DFT results

* NbRhSn [F-43m]: r2SCAN density 8.91 g/cm³, energy above competing phases -171 meV/atom, cohesive energy 5.62 eV/atom [measured: density = 9.06 g/cm³ (AgAsMg type, powder, X-ray density)]
* PdSbTe [P213]: r2SCAN, from the Fermi surface mean plasma frequency 3.71 eV
* Ti2ZnIn [P4/mmm], (211) surface: PBEsol work function 4.1 eV
* Nb2TiC3 [Immm]: r2SCAN volume 11 Å³ per atom
* aluminum tetraoxycarbide (Al4CO4) [Cmc21]: G0W0 with the Bethe-Salpeter equation (from r2SCAN) energy of the lowest direct exciton by G0W0 and the Bethe-Salpeter equation 5.82 eV, theoretical binding energy of the exciton that the optical gap counts 0.57 eV
* W2B3 [Imm2]: r2SCAN formation energy -0.3 eV per atom
* SrLi2P2 [I4/mmm]: LAK volume 19 Å³ per atom
* Ag5La4Ba [P4/mmm]: r2SCAN formation energy -0.2 eV per atom
* Al2Zr9Sc [P4/mmm], (113) face: r2SCAN surface energy 1.7 J/m²
* ZnNa2S2 [Ibam]: HSE06 theoretical least direct gap 3.57 eV
* CLYB (Cs2LiYBr6) [Fm-3m]: r2SCAN+rVV10 net magnetic moment 0.0 μB per atom
* 2H-indium arsenide: derived from the RPA on a second structure type (on r2SCAN's orbitals) absolute RPA energy difference from the rock-salt form 201 meV per atom
* chalcopyrite CuTlSe2: r2SCAN volume 26 Å³ per atom [measured: volume = 24.81 Å³/atom (diffraction)]
* Ruddlesden–Popper V3Sr4O10, (001) face: r2SCAN work function 1.9 eV
* dolomite-type barium titanium borate [R-3]: r2SCAN volume 12 Å³ per atom [measured: volume = 11.92 Å³/atom (diffraction)]
* MgCaF4 [Cmc21]: HSE06 theoretical least direct gap 9.10 eV
* Al4SiC4 [Pnma]: HSE06 theoretical least direct gap 2.07 eV [measured: Al4SiC4 (hexagonal wurtzite-type Al4SiC4, P63mc): smallest direct gap = 3.2 eV (phase modulated spectroscopic ellipsometry)]
* calcium pyroniobate (Ca2Nb2O7) [P21]: HSE06 theoretical least direct gap 4.60 eV
* InCu4Sc [F-43m]: r2SCAN density 7.97 g/cm³, energy above competing phases -62 meV/atom, cohesive energy 3.97 eV/atom, states at Fermi level 0.07 per eV per atom
* AlFeTh [Imma]: r2SCAN volume 20 Å³ per atom
* AlZnPSe [R3m], (01-18) face: r2SCAN surface energy 0.7 J/m²
* GaMgF5 [C2221]: G0W0 from r2SCAN theoretical excess of the least direct gap over the band gap by G0W0, before the exciton 0.11 eV
* TiCoRuAl [F-43m]: PBEsol+DMFT at 600 K with a fixed double counting, paramagnetic paramagnet's gap by DMFT 0.0 eV, instantaneous local moment by DMFT 1.544 μB, lasting local moment by DMFT 0.03 μB
* KAg4F5 [I4/m]: HSE06 theoretical band gap 1.9 eV
* CaPt4Ge2 [P42/mnm]: derived from r2SCAN and from the RPA on formation and cohesion (on r2SCAN's orbitals) excess of the RPA's formation energy over the functional's 0.06 eV per atom
* RuLa2NaO6 [P21/c]: r2SCAN density 6.20 g/cm³, energy above competing phases -39 meV/atom, cohesive energy 5.87 eV/atom
* VZr2C3 [Immm]: r2SCAN volume 12 Å³ per atom
* Pd15Mg4Y [P4/mmm], (115) face: r2SCAN work function 4.4 eV
* Ga5ZnTi4 [P4/m]: r2SCAN bulk modulus 121 GPa
* C7H2N2S2F3 [P-1]: HSE06+D3 theoretical band gap 1.9 eV
* Hg2InBi5 [Cm]: r2SCAN+rVV10 volume 30 Å³ per atom
* ZnIr4B3 [Pmmm]: r2SCAN shear modulus 93 GPa, Young's modulus 250 GPa